Task: estimate the r2SCAN meta-GGA result for CaYPt (Pnma).
Answer: field gradient Vzz (Pt) -11.1 ×10²¹ V/m² and field gradient's asymmetry (Pt) 0.81

Q: What does r2SCAN meta-GGA give for the 193Ir Mössbauer spectrum of Cr3NiIr4 (I4/mmm)?
A: The quadrupole splitting (Ir) is 1.41 mm/s, the field gradient Vzz (Ir) is 9.11 ×10²¹ V/m² and the field gradient's asymmetry (Ir) is 0.03.

Q: What does r2SCAN shifted to the HSE06 gap give for Rb3NaCu2F9 (P-3m1)?
A: The direct absorption at 589 nm is 11 per μm and the efficiency of an ideal solar cell 0.5 μm thick by direct absorption is 17.3 %.

Q: What does r2SCAN meta-GGA give for α-Sm2S3 (Pnma)?
A: The energy above hull is 0.0 meV/atom.

Q: What does r2SCAN meta-GGA give for Ba3BiHf2O9 (P-3m1)?
A: The electron mass (in the ab plane) is 13 m_e and the electron mass (along c) is 16 m_e.

Task: estimate the G0W0 from HSE06 result for RbCuZrS3 (Cmcm) (on the r2SCAN structure).
Answer: calculated least direct gap 1.91 eV
Experiment gives it a band gap of 1.44 eV (diffuse reflectance).

Q: What does r2SCAN+rVV10 give for tetragonal NbAs (001)/cubic ZrMo2 (100) (remark: the work of separation and contact potential missed their lab checks)?
A: The work of separation is 3.12 J/m² and the contact potential is 0.46 eV.

Task: estimate the r2SCAN meta-GGA result for Zr5TiNi6 (C2/m).
Answer: mean Bader charge (Zr) 1.45 e, mean Bader charge (Ti) 1.33 e and mean Bader charge (Ni) -1.43 e

Task: estimate the r2SCAN meta-GGA result for recoil-free γ-ray resonance absorption by gold-197 in AuSO4 (C2/c).
Answer: quadrupole splitting (Au) -0.82 mm/s, field gradient Vzz (Au) -7.38 ×10²¹ V/m² and field gradient's asymmetry (Au) 0.52

Task: estimate the r2SCAN meta-GGA result for recoil-free γ-ray resonance absorption by gold-197 in ZrCuAu (I4mm).
Answer: quadrupole splitting (Au) -0.40 mm/s, field gradient Vzz (Au) -3.77 ×10²¹ V/m² and field gradient's asymmetry (Au) 0.00

Q: What does HSE06 hybrid DFT give for Sm on Au's site in Sm3Au3Bi4 (I-43d) (remark: 4f levels left out)?
A: The transition level above valence band (+2/+1) is 0.27 eV, the transition level below conduction band (+2/+1) is 0.50 eV, the transition level above valence band (+1/0) is 0.65 eV and the transition level below conduction band (+1/0) is 0.12 eV.

Q: What does r2SCAN + SOC give for C7H14MnO12 (P-1)?
A: The magnetic anisotropy constant is 0.0027 MJ/m³.

Task: estimate the r2SCAN + SOC result for MnPd4PtP (P4/mmm).
Answer: magnetic anisotropy constant -1.46 MJ/m³ and magnetic anisotropy energy -0.96 meV per magnetic atom

Q: What does r2SCAN+U give for Co4B6O13 (I-43m) (calculated at 300 K)?
A: The frequency below which heat is carried in 100 nm grains (50%) is 116 cm-1 and the frequency below which heat is carried in 100 nm grains (90%) is 502 cm-1.

Task: estimate the r2SCAN+rVV10 result for tetragonal NbAs (001)/tetragonal AgTcO4 (001) (remark: this method failed a lab check: work of separation).
Answer: work of separation 2.00 J/m²

Task: estimate the r2SCAN meta-GGA result for Sc4IrPd2Sn (R-3m).
Answer: field gradient Vzz (Ir) 7.73 ×10²¹ V/m², field gradient's asymmetry (Ir) 0.00, quadrupole coupling size (Ir) 152 MHz and highest NQR line (Ir) 76.2 MHz